{"formula": "Cu", "case": "-2.25% (001) biaxial strain", "xc": "DFT (PBEsol)", "density [g/cm³]": 9.495, "mean distance to the nearest neighbour [Å]": 2.462, "shortest distance from Cu to its first shell of neighbours [Å]": 2.462, "longest distance from Cu to its first shell of neighbours [Å]": 2.528, "strain normal to the (001) plane [%]": 2.912, "expt.": "unstrained Cu (fcc, Fm-3m): density = 8.93 g/cm³"}
{"formula": "ZnSe", "case": "+2% (001) biaxial strain", "xc": "MACE-MPA-0 (machine-learned potential)", "volume [Å³ per atom]": 24.1, "expt.": "unstrained ZnSe (F-43m): volume = 22.55 Å³/atom (diffraction)"}
{"formula": "Ca3BN3", "sg": "P4/mmm", "xc": "DFT (PBEsol)", "lowest optical phonon at the zone centre (negative if imaginary) [cm⁻¹]": 107.0}
{"formula": "AlH3", "sg": "R-3c", "case": "+1% biaxial strain in the (10-10) plane", "xc": "DFT (PBEsol)", "bulk modulus [GPa]": 37, "expt.": "unstrained AlH3 (R-3c): bulk modulus = 47.9 GPa (298 K, DAC XRD compression)"}
{"formula": "beta-cristobalite SiO2", "sg": "I-42d", "xc": "DFT (PBEsol)", "elastic Debye temperature [K]": 476.8, "expt.": "SiO2 (amorphous): Debye temperature = 492 K (low-temperature limit)"}
{"formula": "B2AsBi", "sg": "P-4m2", "case": "at the lattice parameters of B2AsSb", "xc": "WC", "calculated smallest direct gap [eV]": 0.688}
{"formula": "rocksalt LaP", "sg": "Fm-3m", "xc": "DFT (PBEsol)", "lattice constant a [Å]": 5.977, "density [g/cm³]": 5.285, "mean distance to the nearest neighbour [Å]": 2.988, "shortest distance from P to its first shell of neighbours [Å]": 2.988, "longest distance from P to its first shell of neighbours [Å]": 2.988, "expt.": "a = 6.035 Å (B1), density = 5.18 g/cm³ (cubic, theoretical density)"}
{"formula": "zincblende AlP", "case": "uniaxial strain ∥ [001]: -2%", "xc": "GW (G0W0@LDA)", "calculated smallest direct gap [eV]": 3.943, "expt.": "unstrained AlP (cubic, F-43m): smallest direct gap = 3.6 eV (4.2 K, at Γ point)"}